Simulation summary

Crystal  Space group  Case  Functional  Remark  Result  lab value
InBN2  P-4m2  -1.5% biaxial strain in the (110) plane  DFT (PBEsol)  -  average volume per atom 10 Å^3/atom  -
RbLiBr2  Immm  at 1.5 GPa  r2SCAN+D3(BJ)-ATM  -  lowest optical-branch frequency at the BZ center (negative for an imaginary mode) 40.92 cm^-1; mean clamped-ion dielectric constant 2.732; orientationally averaged refractive index in the long-wavelength limit 1.653  -
thortveitite-type Sc2Ge2O7  C2/m  -  M11  -  computed Eg 12.0 eV  -
Cs2Be2Br5Cl  Cm  -  optPBE-vdW  -  effective mass of electrons 0.35 m_e  -
strontium hafnium oxide (Sr2Hf3O8)  C2/m  -  MACE-MPA-0 (machine-learned potential)  without LO-TO splitting  highest phonon wavenumber at q = 0 (without LO–TO splitting) 618 cm^-1  -
K3NaN4I2  Cm  -  DFT (PBEsol)  -  formation enthalpy -0.7 eV per atom  -
ordered Mg0.5Cd0.5O  R-3m  (0001) biaxial strain, ε∥ = +2%, ε⊥ = 0  rev-vdW-DF2  -  total energy per atom referenced to zero strain 8.530 meV/atom; direction-averaged in-plane stress σip (positive for tension) 6.044 GPa  -
VRuPtAu intermetallic  Pmmm  -  DFT (LDA)  -  net magnetic moment μ 0.1 μ_B/atom  -
Y2Fe4Si3Ge  Amm2  +2.4% biaxial strain in the (001) plane, other dimensions held  DFT (r2SCAN)  -  N(E) within ~0.2 eV of EF 0.724 states/eV per atom; total energy per atom referenced to zero strain 18.64 meV/atom; direction-averaged in-plane stress σip (positive for tension) 7.941 GPa  -
PtCd5 intermetallic  P-62m  -  DFT (r2SCAN)  -  ρ(300 K) 9 μΩ·cm  -
TiPt4Al intermetallic  Cmmm  (001) biaxial strain, ε∥ = +3%, ε⊥ = 0  PET-MAD-S 1.6 (machine-learned potential)  -  total energy per atom referenced to zero strain 29.26 meV/atom; direction-averaged in-plane stress σip (positive for tension) 9.446 GPa  -
magnesium sulfide (MgS)  P3m1  -  r2SCANh  -  computed Eg 4.7 eV  -
calcium zinc oxide (Ca2Zn3O5)  R3m  -  DFT (PBEsol)  -  hole eff. mass (directional harmonic avg.) 1.001 m_e  -
tin germanide (SnGe5)  Imm2  +1.5% isotropic strain within the (010) plane  DFT (r2SCAN)  -  lowest optical-branch frequency at the BZ center (negative for an imaginary mode) 67.83 cm^-1  -
potassium barium platinum oxide (K2BaPtO4)  I-4m2  -  OFR2  -  N(E) within ~0.2 eV of EF 1.402 states/eV per atom  -
HfGeTe  P4/nmm  -  DFT (PBEsol)  -  formation enthalpy -0.7 eV per atom  -
cadmium aluminum bismuth oxide (Cd2AlBiO6)  R3  lattice fixed to that of Mg2AlBiO6  DFT (PBEsol)  without LO-TO splitting  highest phonon wavenumber at q = 0 (without LO–TO splitting) 768 cm^-1  -
SrGeBr  R-3m  -  DFT (PBEsol)  doubtful: it relaxed to a cell whose proportions differ from the given one's by over 8%  elastic stiffness constant C11 43.29 GPa; elastic stiffness constant C12 17.28 GPa; elastic stiffness constant C13 -0.34 GPa; elastic stiffness constant C33 -1.31 GPa; elastic stiffness constant C44 -0.04 GPa  -
copper nickel silicide (CuNi2Si)  I4/mcm  lattice fixed to that of PtNi2Si  hybrid DFT (HSE06)  -  computed Eg 0.0 eV  -
ZnGeP2  Pna21  -  DFT (PBEsol)  -  average volume per atom 20 Å^3/atom  ZnGeP2 (I-42d): volume = 20.05 Å³/atom (diffraction)
NiAu intermetallic  P4/nmm  -  DFT (PBEsol)  -  average volume per atom 14 Å^3/atom  -
LiN3  C2/m  -  DFT (r2SCAN)  -  average volume per atom 11 Å^3/atom  -
calcium cadmium fluoride (Ca3CdF8)  Pm-3m  -  vdW-DF-cx  -  excess enthalpy over a mechanical mixture of Fm-3m CaF2 and Fm-3m CdF2 -3.106 meV/atom  -
SrPt2GeAl  I-4m2  -  DFT (r2SCAN)  -  ρλ along the c-axis 33.81 10⁻¹⁶ Ω m²  -
tin lead oxide (Sn3Pb5O12)  P1  -  r2SCAN+rVV10  -  average volume per atom 15 Å^3/atom  -
HfZr4TiSn2 intermetallic  C2/m  -  PET-OMat-S (machine-learned potential)  -  compression modulus 98 GPa  -
ZnSb2Te  R3m  -  PET-OMAD-S+D3(BJ) (machine-learned potential)  -  isotropic shear modulus μ (Hill approximation) 22.44 GPa; E_Hill 57.32 GPa; elastic stiffness constant C11 69.96 GPa; elastic stiffness constant C12 31.35 GPa; elastic stiffness constant C13 25.65 GPa; elastic stiffness constant C33 81.46 GPa  -
NaBrCl2  R-3m  -  TASK  -  hole eff. mass (directional harmonic avg.) 1.697 m_e  -
molybdenum indium carbide (Mo2InC)  P-6m2  -  PET-OMAD-S (machine-learned potential)  -  formation enthalpy 0.0 eV per atom  -
wurtzite ZnS  P63mc  shear strain of +2.25% between the [0001] and [1-100] directions  PBEsol+U  -  computed Eg 2.9 eV  unstrained ZnS (2H, P63mc): band gap = 3.91 eV (2 K, gap at Gamma)
Na2AgInSe2  P-6m2  -  PET-OMat-S (machine-learned potential)  -  formation enthalpy -0.5 eV per atom  -
strontium aluminum arsenide (Sr3Al2As4)  C2/c  at a pressure of 0.5 GPa  DFT (r2SCAN)  -  static relative permittivity 15  -